When ordered Ta1.6Nb0.4Ge [C2/m] is calculated with SevenNet-0 (machine-learned potential) (remark: without LO-TO splitting), the highest optical phonon frequency at Γ is 256 1/cm. When NaRhGe3 [I4mm] is calculated with PET-OMat-S (machine-learned potential) (remark: without LO-TO splitting), the highest optical phonon frequency at Γ is 227 1/cm. We ran PET-OMAD-S (machine-learned potential) on ordered In0.5Al0.5P0.25Sb0.75 [R3m] (remark: without LO-TO splitting) and found that its highest optical phonon frequency at Γ is 404 1/cm. We ran PET-OMAD-S (machine-learned potential) on ordered Ta0.5Nb0.5C [P-3m1] (remark: without LO-TO splitting) and found that its highest optical phonon frequency at Γ is 657 1/cm. When TaHfN [P4/nmm] is calculated with DFT (PBE) (remark: without LO-TO splitting), the highest optical phonon frequency at Γ is 492 1/cm. We ran vdW-DF-cx on C40 chromium disilicide [P6_222] (+3% uniaxial strain parallel to [0001]) (remark: without LO-TO splitting) and found that its highest optical phonon frequency at Γ is 469 1/cm. When CrSi2 (P6222) is measured, the highest zone-centre phonon is 456 cm⁻¹ (the highest Raman-active mode, at 295 K, by Raman spectroscopy, on a single crystal). We ran DFT (PBE) on HgMgS2 [P3m1] (remark: without LO-TO splitting) and found that its highest optical phonon frequency at Γ is 311 1/cm. When NbMo3S7Se [P3m1] is calculated with GFN1-xTB (tight binding) (remark: doubtful: it relaxed to a cell whose proportions differ from the given one's by over 8%; without LO-TO splitting), the highest optical phonon frequency at Γ is 406 1/cm.